AuVO2 (R-3m) was studied in PET-OMAD-S (machine-learned potential), where its cell volume per atom equals 13.2 Å³/atom.
Within rVV10, Al2Ge2O5 (P-3m1) is found to have a cell volume per atom of 11.4 Å³/atom.
Within GGA-PBE, LiMg2 (P63/mmc) is found to have a cell volume per atom of 21.7 Å³/atom.
ordered Ge0.3125Si0.6875 (Pm) (-0.5% biaxial strain in the (001) plane) was studied in GFN1-xTB (tight binding), where its cell volume per atom equals 22.5 Å³/atom.
ordered Ga0.5Al0.5P (P-4m2) was studied in AM05, where its cell volume per atom equals 20.6 Å³/atom.
Within GGA-PBEsol, PbBiFeTiO6 (Imm2) (-1% biaxial strain in the (100) plane) is found to have a cell volume per atom of 13.0 Å³/atom.
Sb2AlP2As (Cm) was studied in MACE-MPA-0+D3(BJ) (machine-learned potential) (remark: doubtful: it relaxed to a cell whose proportions differ from the given one's by over 8%), where its cell volume per atom equals 26.3 Å³/atom.
TaNb2C3 (C2/m) (C2/m order with 50% unlike pairs) was studied in r²SCAN, where its cell volume per atom equals 11.2 Å³/atom.
Within PBE+D3, Sb2S2Te (I4/mmm) (at 2 GPa) is found to have a cell volume per atom of 25.1 Å³/atom.
Al4P2AsSb (Cm) (+1.5% uniaxial strain along [010]) was studied in PET-OMAD-S (machine-learned potential), where its cell volume per atom equals 23.1 Å³/atom.
Within PET-OMat-S (machine-learned potential), SnSi2O6 (C222) is found to have a cell volume per atom of 16.5 Å³/atom.
Within GGA-PBE, SnGeSi2O8 (P1) (-0.5% biaxial strain in the (001) plane) is found to have a cell volume per atom of 16.3 Å³/atom.
Al3Ga2As3Sb2 (R3m) was studied in DFT-LDA, where its cell volume per atom equals 24.6 Å³/atom.
Within GGA-PBEsol, ordered Si0.5Sn0.5 (Pmma) (-1.6% biaxial strain in the (001) plane) is found to have a cell volume per atom of 26.1 Å³/atom.
Ti2Ir3Pt3B2 (P4mm) (at 3 GPa) was studied in GGA-PBE, where its cell volume per atom equals 14.4 Å³/atom.
TaW3GeSi7 (Cm) (+3% uniaxial strain along [010]) was studied in GGA-PBE, where its cell volume per atom equals 14.3 Å³/atom.
Hg3Zn2Se2Te3 (R3m) (-2.4% uniaxial strain along [11-20]) was studied in PET-OMAD-S (machine-learned potential), where its cell volume per atom equals 29.3 Å³/atom.
Within DFT-LDA, 15R-silicon carbide is found to have a cell volume per atom of 10.3 Å³/atom. In the lab, SiC (P3m1) shows a volume of 10.35 Å³/atom (diffraction).
Within GGA-PBE, hexagonal diamond silicon (P6_3/mmc) is found to have a cell volume per atom of 20.4 Å³/atom. In experiments on Si (Fd-3m), the volume is 20.02 Å³/atom (diffraction).
Li2SbVO6 (R-3) was studied in r2SCAN+rVV10, where its cell volume per atom equals 9.7 Å³/atom.
Within PET-OMat-S (machine-learned potential), Zn3S2Se (P3m1) is found to have a cell volume per atom of 21.3 Å³/atom.
MgZnO2 (R-3m) (+1.5% uniaxial strain along [11-20]) was studied in DFT-LDA, where its cell volume per atom equals 9.2 Å³/atom.
Within GGA-PBE, Ag2In2SSe3 (C2) (-2.25% uniaxial strain along [100]) is found to have a cell volume per atom of 28.5 Å³/atom.
Pt2Ni2SiGe3 (Pm) (+3.6% uniaxial strain along [010]) was studied in GGA-PBEsol, where its cell volume per atom equals 14.8 Å³/atom.